First-principles data

r2SCAN run on Ca2 Mg3 P4 Zn1 in #164, (02-21) surface finished: E_vac − E_VBM = 4.1 eV
r2SCAN run on O6 Tl2 W1 in #13 finished: E_f = -1.5 eV per atom
r²SCAN+rVV10 run on Ag3 Ga1 O5 Sn1 in #2 finished: V/N = 13 Å^3/atom
r²SCAN+rVV10 run on indium monoantimonide in #166 finished: G = 21 GPa, tensile modulus = 54 GPa; vs measured: InSb (F-43m): shear modulus = 22.1 GPa (isotropic average of measured elastic constants); InSb (zincblende, F-43m): Young's modulus = 61.9 GPa (isotropic polycrystal average)
r2SCAN run on Al2 S5 Sr1 Zn1 in #18 finished: density ρ = 2.96 g/cm3, energy relative to competing phases = 64 meV per atom, cohesive energy per atom = 4.28 eV per atom
r2SCAN run on Bi1 Cu1 Mn1 in #129, (001) surface finished: E_vac − E_F = 3.6 eV
r²SCAN+rVV10 run on Mg2 Se5 W1 in #1 finished: density ρ = 5.92 g/cm3, energy relative to competing phases = 59 meV per atom, cohesive energy per atom = 4.11 eV per atom
G0W0 from r²SCAN (with r²SCAN's spin-orbit coupling added) run on spinel magnesium scandium selenide finished: calculated smallest direct gap from G0W0 with spin-orbit coupling = 2.66 eV, calculated energy of the minimum direct gap above E_g in G₀W₀ with SO coupling = 0.00 eV
r²SCAN+rVV10 run on Fe7 Ge1 in #12, (130) surface finished: E_vac − E_F = 4.0 eV
HSE06 run on half-Heusler LiMgBi finished: calculated lowest direct bandgap = 1.12 eV; vs measured: band gap = 0.4 eV (antifluorite type)
r2SCAN run on Ti5Fe4Ru in P4/m finished: net magnetization = 0.0 μB per atom
PBEsol+DMFT at 600 K run on Nb2 O3 V1 in #123, double counting: following, bands: pbesol, kelvin: 600 finished: DMFT magnetic-ion character of the band-edge states (lesser of the two edge values, 0 if there is no gap or a broad band defines it) = 0.00 %
r²SCAN+rVV10 run on As1 S3 Sb1 in #14, (010) surface finished: E_vac − E_VBM = 6.0 eV
r²SCAN+rVV10 run on silver metasilicate in #36 finished: V/N = 13 Å^3/atom; vs measured: Ag2SiO3 (P212121): volume = 13.35 Å³/atom (diffraction)
r²SCAN+rVV10 run on Bi5 Ni2 Sc1 Y2 in #6 finished: density ρ = 8.97 g/cm3, energy relative to competing phases = 73 meV per atom, cohesive energy per atom = 4.15 eV per atom, total density of states (TDOS) at E_F = 0.16 per eV per atom
a study of an altermagnet's splitting in HSE06 (with r²SCAN+U's k-mesh correction) run on Dy1 O3 V1 in #62 (remark: from a coarse k-mesh) finished: mean altermagnetic spin-splitting energy calculated with the HSE06 hybrid functional = 0.015 eV